compound  space group  case  observed  theory  remark  result
φ-AgIn2  I4/mcm  at 1 GPa  -  GGA-PBEsol  -  300 K lattice-scattering resistivity in the basal plane 9.147 micro-ohm cm; c-axis electron-phonon resistivity at room temperature 10.49 micro-ohm cm; λ<sub>ep</sub> 0.588; conduction-electron mean free path at room temperature 10.40 nm
L12 LaSn<sub>3</sub>  -  fixed LaPb<sub>3</sub> cell  unstrained LaSn3 (Pm-3m): band gap 0 eV (a metal, no gap)  r²SCAN  -  theoretical E<sub>g</sub> 0.00 eV
sphalerite (ZnS)  -  -  volume 19.09 Å³/atom (diffraction)  PBE+D3(BJ)  -  V/N 19.6 Å^3/atom
B<sub>2</sub>NP  Amm2, #38  -3% uniaxial deformation along [100]  -  PET-MAD-S 1.6+D3(BJ) (machine-learned potential)  -  V/N 10.3 Å^3/atom
WAl<sub>5</sub>  P6<sub>3</sub>22, #182  -  -  DFT-LDA  -  V/N 14.8 Å^3/atom
W<sub>2</sub>RuAl<sub>5</sub>  P4/mmm, #123  -  -  MACE-MPA-0 (machine-learned potential)  without LO-TO splitting  highest-frequency Γ mode without LO–TO splitting 329 cm⁻¹
LaOs<sub>2</sub>Si<sub>2</sub>  I4/mmm, #139  -  -  PET-OMAD-S (machine-learned potential)  -  V/N 17.6 Å^3/atom
Pt3Ga  I4/mcm  -  -  rSCAN  -  mean density of states in a window of roughly ±0.4 eV centred on E<sub>F</sub> 0.522 states/eV per atom
hcp Zn  -  +1.2% uniaxial deformation along [11-20]  unstrained Zn (P63/mmc): resistivity 5.9 μΩ cm (polycrystal, 293 K, handbook value)  r²SCAN  -  room-temperature resistivity 6.0 micro-ohm cm
InAl<sub>2</sub>AsSb<sub>2</sub>  I-4m2, #119  -  -  GGA-PBEsol  -  theoretical E<sub>g</sub> 0.34 eV
MgAlSi  P4/nmm  -  -  r²SCAN  without LO-TO splitting  highest-frequency Γ mode without LO–TO splitting 367 cm⁻¹
ordered Mg<sub>0.5</sub>Zn<sub>0.5</sub>Se  P3m1, #156  -1.5% equibiaxial strain in (0001), other strain components zero  -  HSE06@PBE  -  theoretical E<sub>g</sub> 2.77 eV
Zn<sub>3</sub>STe<sub>2</sub>  I-4m2, #119  -  -  PBEsol+D3  -  V/N 24.0 Å^3/atom
fluorite-type PtAl<sub>2</sub>  Fm-3m, #225  -  -  PET-OMAD-S (machine-learned potential)  -  incompressibility 133 GPa
cubic perovskite caesium cadmium fluoride  Pm-3m  +2% biaxial strain in the (001) plane, other dimensions held  -  GGA-PBEsol  -  E<sub>strain</sub> 5.999 meV/atom; mean in-plane stress (negative in compression) 2.612 GPa
TiSiC2  P3m1  -  -  WC  doubtful  electron effective mass 0.26 m₀
Hf<sub>2</sub>Pd  I4/mmm, #139  biaxially strained by -1% in the (001) plane  -  GGA-PBEsol  -  perpendicular strain ε<sub>⊥</sub> along the (001) normal 1.425 %
NbP  I41md  at 3 GPa  -  DFT-LDA  -  V/N 15.1 Å^3/atom
GaInP2  P-4m2  -  -  GFN1-xTB (tight binding)  -  V/N 24.1 Å^3/atom
cubic SrF2  Fm-3m  +1.5% biaxial strain in the (110) plane  -  GGA-PBEsol  -  E<sub>strain</sub> 2.227 meV/atom; mean in-plane stress (negative in compression) 1.790 GPa
CaCdC<sub>2</sub>O<sub>6</sub>  R-3, #148  -  -  DFT-LDA  -  theoretical E<sub>g</sub> 3.45 eV
La<sub>3</sub>YS<sub>4</sub>  Pm-3m, #221  -  -  GGA-PBEsol  -  heat of formation -2.19 eV atom⁻¹
chalcopyrite LiGaTe2  I-42d  -  band gap 2.41 eV  GGA-PBEsol  -  theoretical direct gap E<sub>g</sub>,dir 1.729 eV
ordered Na<sub>0.75</sub>Li<sub>0.25</sub>H  Pm-3m, #221  -  -  GGA-PBEsol  -  isotropic aggregate V<sub>S</sub> 4.201 km/s; θ<sub>D</sub> from the mean sound velocity 593.1 K